First-principles data

## Sr2UPbO6 (Fm-3m)
DFT-PBEsol results
formation energy per atom: -2.5 eV/atom

## Ni₂TiHfSi₂ (R3m)
MACE-MPA-0+D3(BJ) (machine-learned potential) results
remark: without LO-TO splitting
maximum zone-center phonon frequency (no LO-TO splitting): 359 cm^-1

## rutile TaO₂ (P4₂/mnm)
v2-sregTM results
density of states within about 0.2 eV of the Fermi energy: 0.395 states/eV per atom

## Ti₂MgO₄ (Cmcm), +3% biaxial strain in the (001) plane, other dimensions held
GFN1-xTB (tight binding) results
density of states within about 0.4 eV of the Fermi energy: 1.044 states/eV per atom
strain energy per atom: 12.48 meV/atom
mean in-plane stress (negative in compression): 6.834 GPa

## TiGeSe (P4/nmm)
PET-MAD-S 1.6 (machine-learned potential) results
C44: 68.65 GPa
VRH Poisson's ratio: 0.241
polycrystalline longitudinal elastic wave velocity vl: 5.529 km/s
polycrystalline shear wave velocity: 3.230 km/s
Debye temperature (elastic): 413.6 K

## Mg2CdHg2Te5 (C2221)
DFT (r2SCAN) results
computed VBM–CBM gap: 1.0 eV

## Nb₅Te₂ (I4/mmm)
rev-vdW-DF2 results
formation energy per atom: -0.2 eV/atom

## TiCaSiGeO₇ (P1)
rigid-ion Morse (force field) results
bulk modulus B0: 153 GPa

## IrKO₂ (P3̄m1)
DFT (r2SCAN) results
conduction-band effective mass: 0.94 m_e

## Pt₁₂Rh₂Ir (I4/m)
TPSS results
density of states within about 0.4 eV of the Fermi energy: 1.536 states/eV per atom

## Ag₃Co₄Ir (P3m1)
PET-OMat-S (machine-learned potential) results
bulk modulus B0: 149 GPa

## Ru₈Co (I4/mmm)
GFN1-xTB (tight binding) results
cell volume per atom: 14 Å^3/atom

## SnH₃Br (Cmc2₁)
HSE06+D3 results
computed VBM–CBM gap: 5.0 eV

## Pt₆FeCr (P4/mmm)
DFT (r2SCAN) results
length of lattice vector a: 5.506 Å
lattice parameter c: 3.905 Å
density: 17.93 g cm⁻³
average nearest-neighbor distance: 2.745 Å
distance from platinum to the closest atom in its first coordination shell: 2.738 Å
maximum first-shell Pt–neighbour separation r_max: 2.769 Å

## Ni₂Sc₇Te₂ (Imm2), -3% uniaxial strain along [100]
SevenNet-l3i5 (machine-learned potential) results
strain energy per atom: 2.631 meV/atom
longitudinal stress in uniaxial tension (+) or compression (−): -1.319 GPa

## ZrNbSi₂Bi₂ (P4mm), +2.4% uniaxial strain along [001]
PET-MAD-S 1.6 (machine-learned potential) results
strain energy per atom: 2.263 meV/atom
longitudinal stress in uniaxial tension (+) or compression (−): 1.342 GPa

## TaZrHf₂S₈ (P3m1), at 8 GPa
optPBE-vdW results
cell volume per atom: 19 Å^3/atom

## Y2Cu2Cd (Immm)
PET-OMat-S (machine-learned potential) results
formation energy per atom: -0.3 eV/atom

## AlB2-type CrB₂
DFT (LDA) results
remark: doubtful
cell volume per atom: 7 Å^3/atom
lab value: volume 7.82 Å³/atom (diffraction)

## ZrAu₃NaTe₄ (P4̄2m)
DFT-PBEsol results
remark: doubtful
ε∞ (isotropic average): 12.74
long-wavelength refractive index n∞ averaged over polarisation directions: 3.569

## As₂SnTeSe₄ (P1)
hybrid DFT (HSE06) results
computed smallest valence-to-conduction band gap at the same k-point: 1.690 eV

## eta-UO₃
LDA+U results
computed VBM–CBM gap: 2.9 eV
lab value: UO3 (phase not stated): band gap 2.3 eV

## La₆As₂SbBi₃ (C2/m)
DFT-PBEsol results
density of states within about 0.4 eV of the Fermi energy: 0.237 states/eV per atom

## GeTiO3 (P4mm)
DFT-PBEsol results
median energy of optical transitions: 6.001 eV

## Al₂GaIn₂As₅ (I4̄m2)
hybrid DFT (HSE06) results
computed VBM–CBM gap: 1.4 eV

## NiPt₆Co₂ (Fmmm)
PET-OMat-S (machine-learned potential) results
bulk modulus B0: 203 GPa

## C₁₂H₈Br₂AuN₄ (P1̄)
DFT-PBEsol results
cell volume per atom: 14 Å^3/atom

## V2SiGe (Pmc21)
PET-OMat-S (machine-learned potential) results
remark: without LO-TO splitting
maximum zone-center phonon frequency (no LO-TO splitting): 382 cm^-1

## MoIr7 (P-6m2)
vdW-DF-C09 results
remark: doubtful: it includes the strain energy of another functional's geometry
formation energy per atom: -0.1 eV/atom

## YbRbSe₂ (P6₃/mmc)
DFT (r2SCAN) results
remark: 4f levels left out
Voigt–Reuss–Hill shear modulus: 25.88 GPa
modulus of elasticity (Hill average): 64.27 GPa
C11: 78.06 GPa
C12: 25.75 GPa
C13: 22.40 GPa

## Zr₄S₂Se₅Te (P3m1)
r²SCAN+D3(BJ) results
remark: doubtful
lattice parameter c: 24.72 Å

## Mn₂Ba₃O₅ (Immm), on the lattice of Ba3Cu2O5
PBEsol+DMFT results
computed VBM–CBM gap: 0.2 eV